DFT results

compound & space group & functional & remark & volume [Å³/atom] & measured \\
\hline
VNi5As & P4/mmm & r2SCAN & - & 12 & - \\
Mg$_{2}$Cd$_{2}$Se$_{3}$Te & R3m, rhombohedral & r2SCAN & - & 29 & - \\
barium ruthenate & P6$_{3}$mc, hexagonal & PBEsol & - & 14 & BaRuO3 (R-3m): volume 13.78 Å³/atom (diffraction) \\
LiC2HO2 & P-1 & HSE06 & - & 10 & volume 9.79 Å³/atom (120 K, diffraction) \\
KCdIrCl$_{6}$ & C2, monoclinic & PET-OMAD-S (machine-learned potential) & - & 28 & - \\
YInBi$_{2}$ & P4/mmm, tetragonal & r2SCAN & - & 29 & - \\
Na4Al3GaP4H4 & Cm & PBEsol & - & 17 & - \\
Sn2ZnO3 & Pmn21 & LDA & - & 17 & - \\
CsPbIBr2 & Pmn21 & r2SCAN & - & 41 & - \\
Hg$_{4}$Zn$_{2}$Se$_{3}$Te$_{2}$S & Cm, monoclinic & PET-MAD-S 1.6 (machine-learned potential) & - & 29 & - \\
MnAgZn & P4/nmm, tetragonal & r²SCAN+rVV10 & - & 14 & - \\
Ta4Re2MoIr & Pmmm & PBEsol & - & 16 & - \\
Co$_{2}$GaGe$_{2}$ & P$\bar{3}$m1, trigonal & r2SCAN & - & 13 & - \\
Ti$_{3}$Ni$_{2}$Si$_{4}$ & C2/m, monoclinic & r²SCAN+rVV10 & - & 13 & - \\
SrCaTe4 & P4/nbm & HSE06 & - & 33 & - \\
Cs$_{2}$AuCuTeSe & P1, triclinic & PBEsol & doubtful: it relaxed to a cell whose proportions differ from the given one's by over 8% & 39 & - \\